When ZrO2 (Fm-3m) at ambient pressure is measured, a = 5.143 Å (diffraction). When ZrO2 (cubic, Fm-3m) at ambient pressure is measured, the density is 5.89 g/cm³ (single crystal, synthetic gem cubic zirconia). According to DFT (PBEsol), cubic zirconia (Fm3̄m) (at 8 GPa) has an a-axis length of 5.004 Å, a volumetric mass density of 6.531 g/cm3, an avg. NN distance r_NN of 2.167 Å, a shortest Zr nearest-neighbour distance of 2.167 Å, a d_max from Zr to its first coordination shell of 2.167 Å and a relative change in volume ΔV/V_0 of -2.906 %.
According to DFT (PBE), GeSiO4 (P21) has an a-axis length of 5.079 Å, a lattice parameter b of 5.115 Å, a unit-cell edge length c of 7.145 Å, a volumetric mass density of 2.947 g/cm3, an avg. NN distance r_NN of 1.673 Å and a ∠(a, c) of the conventional cell of 90.27 deg.
In experiments on Al (Fm-3m), a = 4.04 Å (fcc, 298 K) and the density is 2.7 g/cm³ (fcc). According to DFT (PBEsol), aluminum (Al) has an a-axis length of 4.013 Å, a volumetric mass density of 2.773 g/cm3, an avg. NN distance r_NN of 2.838 Å, a shortest Al nearest-neighbour distance of 2.838 Å and a d_max from Al to its first coordination shell of 2.838 Å.
According to r²SCAN+D3(BJ), ZnSiN2 (P-6m2) (at 3 GPa) has an a-axis length of 3.109 Å, a unit-cell edge length c of 5.309 Å, a volumetric mass density of 4.539 g/cm3, an avg. NN distance r_NN of 1.795 Å, a shortest N nearest-neighbour distance of 1.795 Å and a d_max from N to its first coordination shell of 1.795 Å.